compound & symmetry & system & theory & remark & result & experimental value \\
\hline
rhombohedral CdSiF$_{6}$ & R$\bar{3}$, rhombohedral & - & DFT-PBEsol & - & stiffness matrix element C33 64.97 GPa; stiffness matrix element C44 36.39 GPa; Poisson's ratio (Voigt–Reuss–Hill average) 0.137; isotropic aggregate V$_{P}$ 3.480 km/s; polycrystalline transverse sound velocity 2.257 km/s; Debye temperature from elastic constants 315.9 K & - \\
La2SeF2Cl2 & R-3m & +2.4% uniaxial strain along [1-100], other dimensions held & PET-MAD-S 1.6+D3(BJ) (machine-learned potential) & without LO-TO splitting & highest-frequency Γ mode without LO–TO splitting 295 cm⁻¹ & - \\
zinc aluminate spinel & Fd$\bar{3}$m, cubic & under uniaxial strain of -2.25% in the [110] direction, other dimensions fixed & PET-OMAD-S (machine-learned potential) & - & lowest zone-center optical phonon frequency (negative if imaginary) 181.8 cm⁻¹ & - \\
orthorhombic MgCd$_{2}$SSe$_{2}$ & Cmc2$_{1}$, orthorhombic & - & PET-OMat-S+D3(BJ) (machine-learned potential) & - & volume 26.4 Å3/atom & - \\
monoclinic SnSi$_{2}$Ge$_{3}$ & Cm, monoclinic & (001) biaxial strain, ε = -2% & DFT-PBEsol & - & lowest zone-center optical phonon frequency (negative if imaginary) 54.86 cm⁻¹ & - \\
rhombohedral Ga$_{2}$AlBN$_{4}$ & R3m, rhombohedral & - & AM05 & - & effective mass of electrons 0.41 m_0 & - \\
monoclinic InAlSTe & Pm, monoclinic & (001) biaxial strain, ε = +0.5% & DFT-PBEsol & - & static k value 20.5 & - \\
cubic nickel disilicide & Fm$\bar{3}$m, cubic & (110) biaxial strain, ε = -1.5% & GFN1-xTB (tight binding) & - & volume 14.9 Å3/atom & unstrained NiSi2 (Fm-3m): volume = 13.17 Å³/atom (diffraction) \\
Bi2S2Se & R-3m & - & r2SCAN+D3(BJ) & - & direction-averaged hole mass m$_{h}$ (harmonic mean) 0.716 m_0 & - \\
MgMn2P2 & P-3m1 & - & DFT-HSE06 & doubtful & bulk modulus B 69 GPa & - \\
rhombohedral barium metasilicate & R$\bar{3}$m, rhombohedral & -1.5% uniaxial strain parallel to [1$\bar{1}$00] & r2SCAN+D4 & - & lowest zone-center optical phonon frequency (negative if imaginary) 113.8 cm⁻¹; ⟨ε$_{∞}$⟩ 3.673; direction-averaged n(0) 1.917 & unstrained BaSiO3 (amorphous): refractive index = 1.646 (at 589 nm) \\
Sc4YN5 & Immm & - & DFT-r2SCAN & - & volume 12.1 Å3/atom & - \\